Computed values

compound  symmetry  system  theory  remark  result  observed
Cd5OS4  I-4m2  -  DD-RSH-CAM with spin-orbit coupling  -  calculated VBM–CBM gap 2.25 eV  -
Nb2C (0001)  P-3m1  -  DFT (r2SCAN)  -  r2SCAN molecular adsorption energy of H2 -0.62 eV  -
SrCdGa3  I-4m2  -  DFT (r2SCAN)  -  formation enthalpy -0.43 eV/atom  -
Mg2Ti4O9  P-3  -  DFT (r2SCAN)  -  D_calc 4.12 g/cm^3; cohesive energy 6.39 eV/atom  -
Mg2Si2As3P (30-1)  C2  -  DFT (r2SCAN)  -  VBM depth below vacuum 5.40 eV  -
luzonite-type InGa3As4 (210)  -  -  r2SCAN+rVV10  -  specific surface energy 0.97 J m-2  -
Ba4Nb2O9  P63/m  -  G0W0@r2SCAN  -  calculated electronic energy gap E_g in the G0W0 approximation 5.66 eV  -
scheelite-type DyNbO4  -  neutral V_{O}  DFT (r2SCAN)  4f moments left out  ΔM_tot per vacancy 0.00 Bohr magnetons  -
Bi2Si3O9  P63/m  -  r2SCAN+rVV10  -  net spin moment 0.00 Bohr magnetons per atom  -
YPt2Sn  P63/mmc  neutral V_{Sn}, tin-rich environment  DFT (r2SCAN)  -  E_f 2.70 eV  -
SrCd4Sn2  P42/mnm  -  DFT (r2SCAN)  -  D_calc 6.91 g/cm^3; energy relative to the most stable decomposition products 53 meV per atom; cohesive energy 2.03 eV/atom; DOS at the Fermi level 0.37 per eV per atom  -
Ti5N2  C2/c  -  r2SCAN+rVV10  -  mean atomic volume 13.0 A^3/atom  -
Ag2CuSbSe4  I-42m  -  r2SCAN+rVV10  -  E_form of the lowest-energy stoichiometric antisite pair -0.08 eV  -
GdB2 (10-11)  P6/mmm  -  RPBE  -  hydrogen adsorption energy calculated with the RPBE functional -1.19 eV  -
MgPt3  Pm-3m  -  DFT (r2SCAN)  -  formation enthalpy -0.62 eV/atom  formation enthalpy = -178 kJ/mol (powder, 298 K, solution calorimetry in tin)
Ba7MgW8O32 (10-1)  P1  -  DFT (r2SCAN)  -  specific surface energy 0.50 J m-2  -
Cs2Hf2O5  C2/m  -  DFT (r2SCAN)  -  bulk modulus 61 GPa  -
GaTaO3  C2/m  -  a calculation of effective masses (r2SCAN on HSE06's structure, without spin-orbit coupling)  -  vertical energy spacing from the valence band edge to the next band below 1.01 eV  -
In11RhMo12O48  Cmmm  -  r2SCAN+U  -  modulus of elasticity in shear 90 GPa; modulus of elasticity 236 GPa  -
Cu4ZrTe4  P-43m  -  r2SCAN+rVV10  -  bulk modulus 64 GPa  -
LN-type ZnSnO3 (11-23)  -  -  DFT (PBEsol)  may be polar  specific surface energy 1.55 J m-2  -
PdGe2Si21O48  C2  (11-1) surface  DFT (r2SCAN)  may be polar  specific surface energy 1.40 J m-2  -
Cu2CdGeSeS3  Cm  -  DFT (r2SCAN)  -  clamped-ion permittivity ε_∞ computed with the r2SCAN functional 8.83  -
Sc5SbTe4 (01-12)  R-3m  -  DFT (r2SCAN)  -  r2SCAN molecular adsorption energy of NH3 -1.19 eV  -